First-principles data

When orthorhombic IrNb [Pmma, orthorhombic] is calculated with DFT (PBE) (remark: doubtful), the mean Fermi velocity is 4.152 10⁵ m/s. We ran SevenNet-0+D3(BJ) (machine-learned potential) on rhombohedral Ga3In2N5 [R3m, rhombohedral] (-3.6% (0001) biaxial strain, out-of-plane dimension fixed) and found that its energy relative to the unstrained cell is 42.27 meV/atom and its mean in-plane stress, positive in tension is -15.56 GPa. We ran DFT (PBE) on orthorhombic CoNi4Y [Cmmm, orthorhombic] (remark: doubtful: it includes the strain energy of another functional's geometry) and found that its formation energy is -0.2 eV per atom. We ran AM05 on TiTaC [Imma] (+2.25% biaxial strain in the (001) plane, other dimensions held) and found that its density of states within about 0.4 eV of the Fermi level is 0.668 states/eV per atom. When an ultrathin sheet of Cl2NiO8 is calculated with r2SCAN meta-GGA, the ionization potential is 8.7 eV. When monoclinic Ge4S5Te3 [Cm, monoclinic] is calculated with DFT (PBEsol), the density is 5.322 g/cm³, the mean distance to the nearest neighbour is 2.506 Å, the lattice constant a is 12.10 Å, the lattice constant b is 7.023 Å, the lattice constant c is 7.408 Å and the β of the conventional cell is 124.2 °. We ran DFT (PBE) on orthorhombic Cd5S3SeTe [Imm2, orthorhombic] (at p = 8 GPa) and found that its lattice constant a is 4.190 Å, its lattice constant b is 4.190 Å, its lattice constant c is 28.81 Å, its density is 5.679 g/cm³, its mean distance to the nearest neighbour is 2.514 Å and its shortest distance from S to its first shell of neighbours is 2.480 Å. We ran PET-OMAD-S (machine-learned potential) on InAuS3 [C2/c] (+2.4% biaxial strain in the (100) plane, other dimensions held) and found that its energy relative to the unstrained cell is 5.935 meV/atom and its mean in-plane stress, positive in tension is 1.743 GPa. When epsilon-CoSi is calculated with DFT (PBEsol), the shear modulus (Hill average) is 128.5 GPa, the Young's modulus (Hill average) is 327.5 GPa, the elastic constant C11 is 408.2 GPa, the elastic constant C12 is 159.1 GPa and the elastic constant C44 is 131.2 GPa. Experiment gives it a C11 of 345.3 GPa (single crystal, 300 K), a C12 of 133.2 GPa (single crystal, 6.5 K, sound velocities) and a C44 of 118.5 GPa (single crystal, 6.5 K, sound velocities). When a sheet of ZrSSe is calculated with MACE-MPA-0 (machine-learned potential) (remark: without LO-TO splitting), the highest zone-center phonon frequency is 292 cm⁻¹. We ran DFT (PBEsol) on PtTi [Pm-3m] (on the lattice of NiTi) and found that its mean distance to the nearest neighbour is 2.570 Å and its mean distance from the Pt site to its 8 nearest neighbours is 2.570 Å. We ran r2SCAN meta-GGA on rhombohedral Br7Ga4 [R-3m, rhombohedral] ((0001) biaxial strain, ε = +0.75%) and found that its mean electron effective mass is 0.60 electron masses. We ran optB86b-vdW on tetragonal CdO2TeTi [P4/mmm, tetragonal] and found that its volume is 18 Å³ per atom. We ran DFT (PBEsol) on tetragonal CoFeGdGe2 [I-4m2, tetragonal] and found that its net magnetic moment is 1.4 μB per atom. We ran DFT (PBE) on monoclinic C6Ta2VW3 [Cm, monoclinic] (remark: doubtful: it includes the strain energy of another functional's geometry) and found that its formation energy is -0.2 eV per atom. When wurtzite BeS (at p = 10 GPa) is calculated with DFT (PBE), the volume is 13 Å³ per atom.